First-principles data

Within r2SCAN, chromium palladium gallium sulfide (Cr₄PdGaS₈) (F4̄3m) is found to have a frequency of the lowest Γ-point optical mode (negative values denote imaginary frequencies) of -102.3 1/cm.
Measurements on BaAl2O4 (P63) find a band gap of 5.8 eV (approximate). Within HSE06, BaAl2O4 (C2) is found to have a theoretical energy band gap of 5.60 eV.
Within rev-vdW-DF2, intermetallic HfTiPd₂W₂ (Imm2) is found to have a theoretical energy band gap of 0.00 eV.
Ta4SbC2As (P-6m2) was studied in MACE-MPA-0 (machine-learned potential), where its c44 equals 93.74 GPa, its Poisson's ratio (Hill) equals 0.315, its longitudinal wave speed c_L in a polycrystal equals 5.072 km/s, its transverse wave speed c_T in a polycrystalline solid equals 2.635 km/s and its θ_D from the mean sound velocity equals 356.3 K.
Within r2SCAN, Cs2SnHgBr6 (R-3) (+1.2% biaxial strain in the (0001) plane) is found to have a cell volume per atom of 37.4 Å^3/atom.
Within MACE-MPA-0 (machine-learned potential), intermetallic CsNa₂Bi (Pmmn) (under uniaxial strain of -0.5% in the [010] direction) (remark: without LO-TO splitting) is found to have a maximum zone-center phonon frequency (no LO-TO splitting) of 170 1/cm.
Within PBEsol, Ba₂MgO₂Cl₂ (C2/m) is found to have a cell volume per atom of 22.0 Å^3/atom.
niobium nitride (Nb₄N₅) (I4/m) (under uniaxial strain of +1.5% in the [100] direction, other dimensions fixed) was studied in LDA, where its average DOS within approximately ±0.2 eV of the Fermi level equals 0.233 states/eV per atom.
Cd₂Hg₂Se₃Te (Pm) was studied in LDA, where its Hill-averaged shear modulus G_H equals 14.16 GPa, its E_Hill equals 38.99 GPa, its Poisson's ratio (Hill) equals 0.377, its longitudinal wave speed c_L in a polycrystal equals 3.193 km/s, its transverse wave speed c_T in a polycrystalline solid equals 1.420 km/s and its θ_D from the mean sound velocity equals 154.8 K.
Within HSE03, Ti₄Ta₄SiGe₃ (Amm2) ((100) plane strained biaxially by +1.2%) is found to have a cell volume per atom of 17.2 Å^3/atom.
CdAl2Te4 (P-42m) was studied in r2SCAN, where its frequency of the lowest Γ-point optical mode (negative values denote imaginary frequencies) equals 52.63 1/cm, its κ_l,avg (300 K) equals 5.361 W m⁻¹ K⁻¹, its lattice thermal conductivity perpendicular to the c axis at 300 K equals 6.388 W m⁻¹ K⁻¹, its lattice thermal conductivity parallel to c (300 K) equals 3.308 W m⁻¹ K⁻¹ and its average lattice thermal conductivity of the isotopically pure crystal at 300 K equals 5.502 W m⁻¹ K⁻¹.
magnesium palladium phosphide (MgPd₅P) (P4/mmm) was studied in PBEsol, where its phonon-limited in-plane resistivity ρ_ab at 300 K equals 13.97 μΩ-cm, its c-axis resistivity due to electron-phonon scattering at 300 K equals 9.385 μΩ-cm, its electron-phonon interaction constant lambda equals 0.176 and its 300 K electron mean free path equals 17.06 nm.
Nb2PbC (P63/mmc) was studied in HSE12, where its cell volume per atom equals 16.2 Å^3/atom.
K₄OCl₂ (I4/mmm) was studied in SevenNet-l3i5 (machine-learned potential), where its formation energy per atom equals -1.60 eV/atom.
When LiO (P63/mmc) at ambient pressure is measured, the optical gap is 3.0 eV (powder, 295 K, UV/Vis diffuse reflectance). Within Hartree-Fock, lithium peroxide (P6̄m2) (at 8 GPa) is found to have a theoretical energy band gap of 14.00 eV.
Within PET-MAD-S 1.6 (machine-learned potential), barium cadmium gold germanide (Ba₂Cd₃AuGe₄) (C222) is found to have a Hill-averaged shear modulus G_H of 27.95 GPa, an E_Hill of 71.73 GPa, a Poisson's ratio (Hill) of 0.283, a longitudinal wave speed c_L in a polycrystal of 3.501 km/s, a transverse wave speed c_T in a polycrystalline solid of 1.926 km/s and a θ_D from the mean sound velocity of 220.9 K.
Within PET-OMat-S (machine-learned potential), zirconium titanium tantalum germanide (ZrTi₂TaGe₂) (P4mm) is found to have a frequency of the lowest Γ-point optical mode (negative values denote imaginary frequencies) of 100.0 1/cm.
rubidium indium iodide (RbIn₄I₅) (I4/m) ((001) plane strained biaxially by +1.5%) was studied in PET-OMAD-S (machine-learned potential), where its frequency of the lowest Γ-point optical mode (negative values denote imaginary frequencies) equals 11.03 1/cm.
CdHgSTe (Cm) (+1.2% shear strain between [010] and [001]) was studied in Stillinger-Weber (force field), where its strain energy per atom equals 0.310 meV per atom and its shear stress equals 0.272 GPa.
lanthanum yttrium scandium oxide (La₂YScO₆) (R3) was studied in SevenNet-0 (machine-learned potential), where its formation energy per atom equals -3.48 eV/atom.
magnesium beryllium oxide (MgBe₃O₄) (Cm) was studied in r2SCAN, where its electron band mass equals 0.49 m_0.
copper gold iodide (CuAuI₂) (P4̄m2) was studied in B3LYP, where its theoretical energy band gap equals 1.76 eV.
Rb₃TaTeSePo₂ (Cm) was studied in WC, where its hole effective mass m_h* harmonically averaged over directions equals 0.687 m_0 and its ΔE_mix vs. Fmm2 Rb₃TaSe₂Po₂ and Fmm2 Rb₃TaTe₂Po₂ equals -2.690 meV per atom.
Within optB88-vdW, Li₃MoSe₃F₃ (R3) is found to have a formation energy per atom of -1.79 eV/atom.